First-principles data

Experimentally, Pt3Tl2 (P63/mmc) has a Debye temperature of 218 K (hexagonal Pt3Tl2 type, single crystal, calorimetric, low-temperature heat capacity). When Pt3Tl2 (space group P63/mmc) is calculated with r²SCAN (remark: metallic, and in good metals electrons carry most of the heat), the B/G ratio is 2.63, the longitudinal sound velocity is 3.40 km s⁻¹, the shear-wave speed c_s is 1.71 km s⁻¹, the v_m is 1.91 km s⁻¹, the θ_D is 211 K and the minimum lattice contribution to the thermal conductivity is 0.52 W/(m K). We ran r²SCAN on Y5Ni2Pt (space group I4/mcm) and found that its net μ_spin (SOC) is 0.94 μB per formula unit. We ran r²SCAN on Mg3WO6 (space group Pa-3) and found that its computed minimum direct band gap is 4.07 eV and its computed E_gap with SO coupling is 3.93 eV. When RbK2MgBr5 (space group Immm) is calculated with r2SCAN+rVV10, the electron mass parallel to the a-axis is 0.35 m₀, the effective mass of electrons along the crystallographic c axis is 0.37 m₀ and the effective mass of electrons along the crystallographic b axis is 0.40 m₀.